First-principles data

PBE+D3(BJ) predicts that β-gallium selenide (+1.6% biaxial strain parallel to (0001)) has a unit-cell parameter a of 3.830 Å, a cell parameter along the c axis of 15.80 Å, a mass density of 4.921 g/cm^3, a nearest-neighbor distance averaged over all atoms of 2.470 Å, a minimum first-shell distance around Ga of 2.447 Å and a d_max from Ga to its first coordination shell of 2.494 Å. When unstrained GaSe (hexagonal, P63/mmc) is measured, the density is 5.03 g/cm³. When unstrained GaSe (β (GaS type), P63/mmc) is measured, a = 3.755 Å (β assignment uncertain).

DFT-PBE gives PbSi9 in R3m a ΔE_f of 0.16 eV per atom.

DFT (LDA) gives trigonal ordered TiS1.5Se0.5 in P3m1 an atomic volume of 18.4 Å^3/atom.

DFT-r2SCAN predicts that cubic K2RbBiI6 in Fm-3m has a theoretical band-gap energy of 3.16 eV.

PBE0 predicts that tetragonal Sc3InGaN5 in I4mm has a theoretical direct band gap of 2.296 eV.

optB88-vdW gives wurtzite gallium nitride in P6_3mc a bulk elastic modulus of 170 GPa. Measurements on it find a bulk modulus of 188 GPa (hexagonal).

DFT-PBE predicts that rhombohedral Ta5NbN6 in R3 (P = 9 GPa) has an average DOS within approximately ±0.4 eV of the Fermi level of 0.243 states/eV per atom.

rev-vdW-DF2 gives trigonal ScB5N6 in P3m1 (fixed AlB5N6 cell) (remark: doubtful: the average over energy may be far from the value at the Fermi level itself, and can even change the other way) an average DOS within approximately ±0.4 eV of the Fermi level of 0.103 states/eV per atom.

DFT-PBE predicts that Ho3Fe2Ni in P-3m1 has an atomic volume of 19.2 Å^3/atom.

DFT-r2SCAN gives tetragonal WReO6 in P4/mmm an average DOS within approximately ±0.2 eV of the Fermi level of 0.163 states/eV per atom.

MACE-MPA-0 (machine-learned potential) gives TaC in P63/mmc (started as NiAs type) an atomic volume of 11.6 Å^3/atom. Measurements on TaC (Fm-3m) find a volume of 11.04 Å³/atom (diffraction).

DFT-r2SCAN predicts that orthorhombic divanadium hydride in C222 (-1.6% biaxial strain parallel to (100)) has a d_max from V to its first coordination shell of 1.760 Å and a strain perpendicular to the (100) plane of 1.567 %.